First-principles data

Q: What does HSE give for rock salt PbSe(001) surface (space group Fm-3m, No. 225) (9.4 Å thick)?
A: The ionization energy is 4.85 eV.

Task: estimate the r²SCAN result for Sn substituting for In in CuPt-ordered InGaAs2 (space group R3m) (under +0.8% of biaxial strain in the (0001) plane ({111} on the underlying cubic axes), 25% Sn).
Answer: calculated energy separation between the highest filled and lowest empty states 0.000 eV

Q: What does PBE+D3 give for a 2D sheet of monoclinic BiSbTe3 (space group C2/m, No. 12) (1 ML)?
A: The formation energy per atom is -0.12 eV atom⁻¹.

Task: estimate the MACE-MPA-0 (machine-learned potential) result for the (010) surface of TiMo (space group Cmmm) (9.2 Å film).
Answer: surface energy 2.16 J/m^2

Q: What does GGA-PBEsol give for orthorhombic NiCo(001) surface (space group Pmmn, No. 59) (17.1 Å thick)?
A: The vacuum work function is 4.33 eV.

Q: What does r2SCAN+rVV10 give for a 2D sheet of α-V2O5 (thickness of 2 layers)?
A: The cleavage energy Ecl is 0.51 J/m^2.

Task: estimate the PBE+D3 result for a germanium dopant on an aluminum site (site 2 of 3) in rhombohedral Al3GaO6 (space group R3, No. 146) (substituted fraction x = 1/12).
Answer: net spin magnetisation per cell 1 μ_B and maximum local spin moment 0.613 μ_B

Q: What does PBE+D3(BJ) give for a 2D sheet of orthorhombic Sb2Se3 (space group Pnma, No. 62) (1 ML)?
A: The average nearest-neighbor distance is 2.719 angstrom, the thickness d from the bottommost to the topmost atom is 6.296 angstrom, the length of lattice vector a is 3.993 angstrom and the unit-cell edge length b is 9.649 angstrom.

Task: estimate the GGA-PBEsol result for Mg3TeSe2 (space group Cmc21).
Answer: formation energy per atom -1.08 eV atom⁻¹

Q: What does r²SCAN give for α-Ti(0001) surface (space group P6_3/mmc, No. 194) (6.9 Å thick)?
A: The vacuum work function is 4.51 eV.
When it is measured, the work function is 4.6 eV ((0001) face).

Q: What does GGA-PBE give for a 2D sheet of trigonal WSTe (space group P-3m1, No. 164) (thickness of 3 layers) (remark: doubtful)?
A: The electron affinity (EA) is 4.65 eV.

Task: estimate the MACE-MPA-0+D3(BJ) (machine-learned potential) result for ilmenite NbLiO3(0001) surface (18.9 Å thick).
Answer: surface energy 0.70 J/m^2

Task: estimate the PBEsol0 result for a 2D sheet of CdCl2-type CoCl2 (thickness of 4 layers).
Answer: maximum local spin moment 2.681 μ_B

Q: What does GGA-PBEsol give for the (100) surface of Si5C (space group I-4m2) (5.4 Å film, hydrogen-capped)?
A: The electron affinity (EA) is 3.90 eV.

Task: estimate the GGA-PBE result for tetragonal AlRu2Nb(110) surface (space group P4/mmm, No. 123) (6.6 Å thick) (remark: doubtful).
Answer: DOS near EF (about ±0.2 eV) 0.789 states/eV per atom

Task: estimate the GGA-PBEsol result for an arsenic dopant on an antimony site (next to 1 Al and 3 Ga) in trigonal AlGaInSb3 (space group P3m1, No. 156) (substituted fraction x = 1/12).
Answer: length of lattice vector a 4.412 angstrom, c lattice constant 10.78 angstrom, mean distance between the dopant and its 4 nearest neighbours 2.542 angstrom and change in average atomic volume -1.780 %